| crystal | space group | case | functional | remark | ionization energy [eV] | experiment |
|---|---|---|---|---|---|---|
| T2-MgAl2C2(10-11) surface | - | 5.2 Å thick layer | PBE | - | 3.6 | - |
| CeFeSi | P4/nmm | (100) surface, 4.0 Å film | PBEsol | - | 3.3 | - |
| monoclinic Sn7S2Se5(110) surface | C2/m, #12 | 8.1 Å thick layer | PBE | - | 4.7 | - |
| AlCl3 (aluminum chloride) | - | nanosheet | WC | - | 8.1 | - |
| rhombohedral indium monoselenide | - | nanosheet, thickness of 2 layers | HSE06@PBE | - | 6.0 | - |
| orthorhombic YAl2N3(110) surface | Cmc21, #36 | 15.0 Å thick layer | HSE06@PBE | - | 4.6 | - |
| YbTe (ytterbium telluride) | - | slab model of the (001) surface, about 12 Å thick, with lead in place of the outermost ytterbium | PBEsol | 4f levels left out | 4.3 | - |
| trigonal InGaPSb(11-20) surface | P3m1, #156 | 4.3 Å thick layer | r2SCAN | - | 5.5 | - |
| 2H-SnS2 | P-3m1 | sheet, 2 layers | PBE+D3(BJ) | - | 6.7 | SnS2 (P-3m1): ionisation energy 6.44 eV (single crystal, 300 K, slight surface contamination, possible band bending, XPS) |
| half-Heusler yttrium platinum antimonide(110) surface | - | 4.6 Å thick layer | r2SCAN | - | 3.5 | - |
| monoclinic ordered GaTe0.25Se0.75 | P2/m, #10 | nanosheet, layer count 1 | r2SCAN+D3(BJ) | doubtful | 5.7 | - |
| monoclinic MgZn2S3(010) surface | Cm, #8 | 11.5 Å thick layer | optB88-vdW | - | 6.1 | - |
| SiGe | Pmma | (001) surface, 16.6 Å film, hydrogen-capped | PBEsol | - | 4.6 | - |
| monoclinic ordered Ga0.8Al0.2As(010) surface | Cm, #8 | 6.1 Å thick layer | HSE06@PBE | - | 5.4 | - |
| monoclinic ordered Ga0.75In0.25N(010) surface | Cm, #8 | 8.3 Å thick layer | r2SCAN | - | 5.8 | - |
| CsErSe4 | P4/nbm | (100) surface, 6.1 Å film | PBEsol | not the ground state | 4.7 | - |
| HgTe (mercury telluride) | - | slab model of the (110) surface, roughly 12 angstroms thick | HSE06@PBE | - | 5.2 | - |
| GeS (germanium monosulfide) | - | nanosheet | PBEsol | - | 5.1 | - |
| Sn2GeS2Se4 | - | nanosheet | r2SCAN | doubtful | 6.0 | - |
| rhombohedral Sb2Se3 | R-3m | sheet, 1 layer | HSE06 | - | 5.7 | Sb2Se3 (orthorhombic, Pbnm setting, Pnma): ionisation energy 5.13 eV ((100) face, XPS valence band edge and secondary electron cut-off) |
| InGaN2 | I-42d | (110) surface, 3.4 Å film | PBEsol | - | 5.5 | - |
| trigonal Cd5MgS5Se(10-10) surface | P31m, #157 | 6.2 Å thick layer | r2SCAN | - | 6.3 | - |
| trigonal Ga2AlAs2Sb(11-20) surface | P3m1, #156 | 6.2 Å thick layer | HSE06 | - | 5.4 | - |
| tetragonal LaAgOS (lanthanum silver oxysulfide) | P4/nmm, #129 | (100) facet, 8.1 Å thick layer | HSE06@PBE | - | 4.7 | - |
| PbBrI | R3m | sheet, 3 layers | vdW-DF-cx | doubtful | 5.9 | - |
| rutile germanium dioxide(100) surface | P42/mnm, #136 | 8.9 Å thick layer | r2SCAN | - | 8.8 | - |
| chalcopyrite MgSiAs2 | I-42d | (110) surface, 12.6 Å film | HSE06@PBE | - | 5.7 | - |
| monoclinic ordered GeSe0.5Te0.5 | P21/m, #11 | nanosheet, layer count 1 | HSE06@PBE | - | 4.6 | - |
| SnSi2Ge3 | P3m1 | (11-20) surface, 8.0 Å film, hydrogen-capped | HSE06 | - | 4.9 | - |
| α-germanium selenide | - | nanosheet, layer count 1 | LDA | - | 4.7 | GeSe (orthorhombic (GeS-type, Pnma)): ionisation energy 5.47 eV (photoemission) |
| CdI2-type platinum diselenide | - | nanosheet, thickness of 2 layers | vdW-DF-C09 | - | 5.1 | - |
| Ge2SSe | Pmc21 | sheet, 3 layers | r2SCAN+rVV10 | doubtful | 4.6 | Ge2SSe (alloy, Pnma): ionisation energy 5.6 eV (XPS) |